Computed values

Formula  Symmetry  System  Method  Result  experimental value
barium platinum arsenide BaPtAs  P6₃/mmc, #194  -  DFT-r2SCAN  B_0 75 GPa  -
Ni₃CuAs₂Se₂  P-3m1, #164  -  DFT-r2SCAN  ρ 7.53 g/cm^3; decomposition energy (negative if stable) 45 meV/atom; energy of cohesion 3.83 eV atom⁻¹; density of states at the Fermi energy 0.57 per eV per atom  -
hexagonal Na₃P  -  -  DFT-r2SCAN  ρ 1.80 g/cm^3; decomposition energy (negative if stable) -174 meV/atom; energy of cohesion 2.12 eV atom⁻¹  density 1.74 g/cm³
rubidium tantalum niobium oxide Rb₂TaNbO₆  Pmm2, #25  -  DFT-r2SCAN  atomic volume 16.2 Å3/atom  -
A-type Sc₂O₃  -  -  DFT-HSE06  atomic volume 10.9 Å3/atom  Sc2O3 (Ia-3): volume 11.92 Å³/atom (diffraction)
Ho2(BF4)3F3  Pc  -  DFT-HSE06  atomic volume 13.3 Å3/atom  -
LiNO₃  R-3c, #167  -  DFT-HSE06  ΔH_f -0.95 eV atom⁻¹  formation enthalpy -115.47 kcal/mol, or -1.0015 eV/atom (298 K)
antifluorite Be₂C  -  -  derived from r2SCAN and from AFQMC on cohesion (with the RPA's size correction)  volume-normalised AFQMC cohesive energy 0.771 eV/Å³  -
Be₃P₄O₁₃  P1, #1  -  DFT-r2SCAN  electronic dielectric permittivity ε_el (r2SCAN meta-GGA) 2.33  -
cubic MgZrF₆  -  -  DFT-r2SCAN  average sound velocity v_m 3.81 km s⁻¹; max. P-wave velocity V_P over all directions 8.21 km s⁻¹; min. single-crystal sound speed (all directions) 2.64 km s⁻¹; polycrystalline acoustic impedance 20.1 MRayl; amorphous limit of the lattice thermal conductivity at 300 K from the Cahill model 1.04 W/(m·K)  -
In-Pb-Bi compound In₄PbBi₄  P3m1, #156  -  DFT-r2SCAN  ΔH_f -0.05 eV atom⁻¹  -
rock-salt CoO  Fm-3m  -  r2SCANh  atomic volume 9.5 Å3/atom  volume 9.71 Å³/atom (diffraction)
potassium sodium titanium fluoride K₂NaTiF₆  Fm-3m, #225  -  DFT-HSE06  calculated smallest direct gap 3.30 eV  -
hafnium iron phosphide HfFe₄P₂  P4₂/mnm, #136  double counting: fixed, kelvin: 600  PBEsol+DMFT at 600 K with a fixed double counting  proportion of states on the magnetic ions at the poorer edge of the DMFT band gap, defined as 0 if the gap is absent or set by a broad band 0.0 %  -
VOBr₂  Imm2, #44  -  HSE06+D3  ΔH_f -1.58 eV atom⁻¹  -
CeAl2  Fd-3m  -  DFT-r2SCAN  calculated E_g 0.00 eV  band gap 0 eV (a metal, no gap)
Ba-Rh-Pb compound BaRh₃Pb₃  R-3m, #166  -  DFT-r2SCAN  net magnetization 0.00 Bohr magnetons per atom  -
barium cerium platinum oxide Ba₂CePtO₆  Fm-3m, #225  -  DFT-PBE  atomic volume 15.3 Å3/atom  volume 14.86 Å³/atom (diffraction)
AgRuO3  R-3c  -  r2SCAN+rVV10  ρ 6.82 g/cm^3; decomposition energy (negative if stable) -5 meV/atom; energy of cohesion 4.51 eV atom⁻¹  -
Ba₂AsI  R-3m, #166  -  DFT-r2SCAN  ΔH_f -1.76 eV atom⁻¹  -
bismuth aluminum iodide BiAl₂I₇  P2₁/m, #11  -  r2SCAN+D4  atomic volume 43.5 Å3/atom  -
TlCrF3  I4/mcm  -  r2SCANh  ΔH_f -2.52 eV atom⁻¹  -
lanthanum molybdenum nitride LaMoN₃  Cmc2₁, #36  -  r2SCAN+D4  net magnetization 0.00 Bohr magnetons per atom  -
rubidium calcium arsenide RbCaAs  F-43m, #216  -  r2SCAN+rVV10  calculated E_g 2.08 eV  -